compound & symmetry & system & experimental value & method & remark & result \\
\hline
FeSb2O6 & P42/mnm & (100) surface, 7.0 Å film & - & GGA-PBEsol & doubtful: the result may have an error that comes from the set-up or the analysis & largest local magnetic moment (spin contribution) 3.510 μB \\
PbBi$_{2}$CdO$_{6}$ & R3 & phosphorus incorporated on the oxygen sublattice (P$_{\mathrm{O}}$) (site 1 of 2), 1 in every 24 substituted & - & r²SCAN & - & total spin moment per cell 1 μB; largest local magnetic moment (spin contribution) 0.335 μB \\
NiAu2 & C2/m & (001) surface, 20.1 Å film & - & MACE-MPA-0 (machine-learned potential) & - & surface energy γ 0.95 J/m^2 \\
BaSrRu2O6 & I-42m & (100) surface, 11.1 Å film & - & GGA-PBEsol & - & magnetization M 0.28 μB/atom \\
(001)-oriented tetragonal AgCsCl$_{2}$ surface & - & d$_{slab}$ = 9.7 Å & - & mBEEF & doubtful: it includes the strain energy of another functional's geometry & surface energy γ 0.12 J/m^2 \\
TiCuAl & P-6m2 & (11-20) surface, 4.2 Å film & - & GGA-PBEsol & - & electron work function 4.44 eV \\
MgScInS4 & Imma & Te substituting for S (next to 1 In, 1 Mg and 2 Sc), 1 in 16 & - & BLYP & doubtful: it includes the strain energy of another functional's geometry & substitution energy 1.40 eV \\
Y$_{2}$CaO$_{4}$ & Cmcm & - & - & GGA-PBEsol & doubtful & directional harmonic mean hole mass ⟨1/m$_{h}$*⟩⁻¹ 1.291 mₑ \\
Sr2Fe3O3S2 & Pbam & - & ordered moment = 3.75 μB (for Fe, 2 K, neutron powder diffraction) & r2SCAN+rVV10 & - & density of states within about 0.4 eV of the Fermi energy 0.257 states/eV per atom; DOS spin polarization near E$_{F}$ -87.04 %; largest local magnetic moment (spin contribution) 3.497 μB \\
FeHfBa$_{2}$O$_{6}$ & Fm$\bar{3}$m & neutral hafnium-on-barium antisite (Hf$_{\mathrm{Ba}}$), 30-atom supercell & - & r²SCAN & - & average nearest-neighbor outward relaxation at the defect site -0.162 angstrom; maximum host-atom displacement 1.231 angstrom \\
CuAu$_{3}$Ba$_{2}$As$_{4}$ & C222 & lithium incorporated on the gold sublattice (Li$_{\mathrm{Au}}$) (5-fold site), 1 in every 9 substituted & - & HSE & - & density of states within about 0.4 eV of the Fermi energy 0.297 states/eV per atom \\
Mg$_{2}$NH & Fd$\bar{3}$m & - & - & r²SCAN & - & median optical transition energy 6.119 eV \\
(110)-oriented AuPdLaCa surface & F$\bar{4}$3m & d$_{slab}$ = 12.7 Å & - & GGA-PBEsol & doubtful & density of states within about 0.2 eV of the Fermi energy 0.736 states/eV per atom \\
Sn$_{2}$LaSb & P4/mmm & cadmium incorporated on the antimony sublattice (Cd$_{\mathrm{Sb}}$), 1 in every 8 substituted & - & r²SCAN & - & lattice constant a 4.719 angstrom; c lattice constant 5.001 angstrom; ⟨d⟩ from the doped site to its 12 NNs 3.382 angstrom; lattice volume change on a per-atom basis -0.570 % \\
Au3Sb & Pmmn & - & - & GGA-PBEsol & doubtful: the k-mesh, or the interpolation on it, may be too coarse & lattice constant a 4.532 angstrom; lattice constant b 5.856 angstrom; c lattice constant 5.813 angstrom \\
SnHfS$_{4}$ & - & phosphorus incorporated on the sulfur sublattice (P$_{\mathrm{S}}$) (next to 1 Hf and 2 Sn) in a sheet, P doping level: 12.5% & - & GGA-PBEsol & doubtful & EA 5.86 eV \\
(11$\bar{2}$0)-oriented Rh$_{2}$Ir$_{7}$ surface & P$\bar{3}$1m & d$_{slab}$ = 4.7 Å & - & vdW-DF2 & - & electron work function 5.21 eV \\
Hg$_{3}$Cd$_{3}$S$_{4}$Se$_{2}$ & P3m1 & - & - & HSE & doubtful & computed max. energy gap near E$_{F}$ 0.680 eV \\
Ni3Ga & Pm-3m & - & Ni3Ga (Pm-3m): saturation moment per atom = 0.122 μB (doped with 1 at.% Fe; printed per Fe atom, magnetization) & GGA-PBEsol & - & magnetization M 0.18 μB/atom \\
ZrAg$_{2}$Sr$_{2}$S$_{5}$ & C2/m & - & - & PET-MAD-S 1.6 (machine-learned potential) & without LO-TO splitting & highest Γ-point phonon frequency 333 1/cm \\
VZr$_{3}$S$_{8}$ & R$\bar{3}$m & - & - & r2SCAN+rVV10 & - & density of states within about 0.4 eV of the Fermi energy 0.277 states/eV per atom; DOS spin polarization near E$_{F}$ 80.97 %; largest local magnetic moment (spin contribution) 1.152 μB \\
CuRhYLa & F$\bar{4}$3m & - & - & r2SCAN+SOC & - & V/N 22.0 Å³/atom \\
Ta$_{3}$TiMg$_{3}$N$_{8}$ & R$\bar{3}$m & neutral native magnesium interstitial (Mg$_{\mathrm{i}}$), 30-atom supercell & - & r²SCAN & - & maximum host-atom displacement 0.090 angstrom \\
W$_{3}$GeSi$_{5}$ & - & (110) film, ≈9 Å thick, Ge → Sn substitution at the outermost Ge sites & - & r²SCAN & - & electron work function 4.27 eV \\